Compound & Symmetry & Case & Method & Remark & Result & measured \\
\hline
Cu$_{3}$Ir$_{4}$Ge$_{2}$ & #164 & in the Cu$_{3}$Co$_{4}$Ge$_{2}$ lattice & r²SCAN+rVV10 & - & theoretical band gap 0.0 eV & - \\
TiNbSi4 & P-1 & - & WC & doubtful: it includes the strain energy of another functional's geometry & energy of mixing from NbSi2 and TiSi2 in the Cmcm structure 4.333 meV/atom & - \\
YMnAl$_{2}$ & #63 & - & optB86b-vdW & - & density of states within about 0.2 eV of the Fermi level 0.703 states/eV per atom; spin polarisation near the Fermi level -16.48 %; largest spin moment on one atom 2.956 μB & - \\
SnSb$_{2}$Te$_{4}$ & #166 & - & rVV10 & - & formation energy -0.2 eV/atom & formation enthalpy -143.6 kJ/mol (powder, 298 K, EMF of concentration cells) \\
La$_{2}$InGa$_{3}$Al$_{4}$ & #38 & - & DFT-PBEsol & - & formation energy -0.4 eV/atom & - \\
orthorhombic NiGe & Pnma & +1.6% biaxial strain in the (010) plane, other dimensions held & MACE-MPA-0 (machine-learned potential) & without LO-TO splitting & highest zone-center phonon frequency 238 cm-1 & - \\
SrMgZn2H7F & Amm2 & - & mBEEF & doubtful: it includes the strain energy of another functional's geometry & formation energy -0.4 eV/atom & - \\
Te$_{2}$Se & #186 & uniaxial strain ∥ [1$\bar{1}$00]: +2% & DFT (LDA) & - & theoretical smallest direct gap 0.485 eV & - \\
Mg2NiAg & Fm-3m & - & r²SCAN+rVV10 & - & volume 16 Å³/atom & - \\
InAl$_{2}$GaBAs$_{5}$ & #8 & (001) plane strained biaxially by +3%, remaining dimensions unchanged & hybrid DFT (HSE06) & - & lowest optical phonon at the zone centre (negative if imaginary) 60.84 cm⁻¹ & - \\
potassium tribromide & #2 & - & DFT-PBEsol & - & formation energy -1.1 eV/atom & - \\
Cd$_{4}$HgS$_{4}$Te & #44 & (001) in-plane biaxial strain of +2% & DFT (LDA) & - & volume 26 Å³/atom & - \\
MgHfIrGa & #216 & - & hybrid DFT (HSE06) & - & theoretical band gap 1.5 eV & - \\
Li2O & Fm-3m & +1.6% biaxial strain in the (110) plane & r²SCAN+D3(BJ)-ATM & - & lowest optical phonon at the zone centre (negative if imaginary) 433.3 cm⁻¹; mean electronic relative permittivity 2.738; long-wavelength refractive index (mean over directions) 1.655 & unstrained Li2O (Fm-3m): electronic permittivity 2.68 (infrared reflectivity), refractive index 1.644 (at 589.3 nm, 293 K) \\
Sr2GaGe & Amm2 & - & SCAN & - & density of states within about 0.2 eV of the Fermi level 0.347 states/eV per atom; mean Fermi velocity 3.753 10⁵ m/s & - \\
TeSe$_{2}$ & #92 & - & DFT (r2SCAN) & doubtful & mean electronic relative permittivity 15.43; long-wavelength refractive index (mean over directions) 3.928 & - \\
Ba$_{2}$OsBiO$_{6}$ & #148 & uniaxial strain ∥ [1$\bar{1}$00]: +1.5% & DFT-PBEsol & not the ground state & largest spin moment on one atom 1.499 μB; energy relative to the unstrained cell 0.549 meV/atom; uniaxial stress, positive in tension 1.381 GPa & - \\
MgLaAg$_{2}$ & #166 & - & DFT (r2SCAN) & - & volume 24 Å³/atom & - \\
TiVMo$_{6}$ & #123 & - & DFT (r2SCAN) & - & lattice constant a 4.419 Å; lattice constant c 6.259 Å; density 9.162 g/cm³; mean distance to the nearest neighbour 2.701 Å & - \\
PdNiSi & #129 & - & DFT (LDA) & - & density of states within about 0.2 eV of the Fermi level 0.130 states/eV per atom & - \\
K$_{4}$GaBr$_{5}$ & #79 & - & PET-MAD-S 1.6 (machine-learned potential) & - & bulk modulus 14 GPa & - \\
TiPt$_{5}$P & #123 & - & hybrid DFT (HSE06) & - & volume 15 Å³/atom & - \\
TiV & #74 & - & hybrid DFT (HSE06) & without LO-TO splitting & highest zone-center phonon frequency 338 cm-1 & - \\
ZnAl$_{2}$SnN$_{4}$ & #82 & - & MACE-MPA-0+D3(BJ) (machine-learned potential) & without LO-TO splitting & highest zone-center phonon frequency 686 cm-1 & - \\
L12 VRh$_{3}$ & - & uniaxial strain ∥ [001]: +1.2% & SCAN & - & density of states within about 0.2 eV of the Fermi level 0.523 states/eV per atom; mean Fermi velocity 5.209 10⁵ m/s; energy relative to the unstrained cell -0.359 meV/atom; uniaxial stress, positive in tension 3.960 GPa & - \\
HfTiS4 & Imma & - & DFT-PBEsol & - & volume 20 Å³/atom & - \\
B$_{2}$AsN & #115 & (001) in-plane biaxial strain of +1% & hybrid DFT (HSE06) & - & strain normal to the (001) plane -0.451 % & - \\
Li$_{2}$PbGeTe$_{2}$SSe & #8 & - & hybrid DFT (HSE06) & - & density 5.095 g/cm³; mean distance to the nearest neighbour 2.482 Å; lattice constant a 8.645 Å; lattice constant b 10.18 Å; lattice constant c 6.417 Å; β of the conventional cell 130.4 ° & - \\
BaTiAs$_{2}$ & #194 & - & DFT-PBEsol & - & lowest optical phonon at the zone centre (negative if imaginary) 67.78 cm⁻¹ & - \\
ZnPt2In & Pmm2 & +1% biaxial strain in the (010) plane & HSE12 & - & volume 16 Å³/atom & - \\
L12 Ni$_{3}$Ge & #221 & (111) in-plane biaxial strain of -3% & DFT-PBEsol & - & volume 11 Å³/atom & - \\
LaNi$_{2}$PO & #63 & - & DFT (LDA) & - & formation energy -1.6 eV/atom & - \\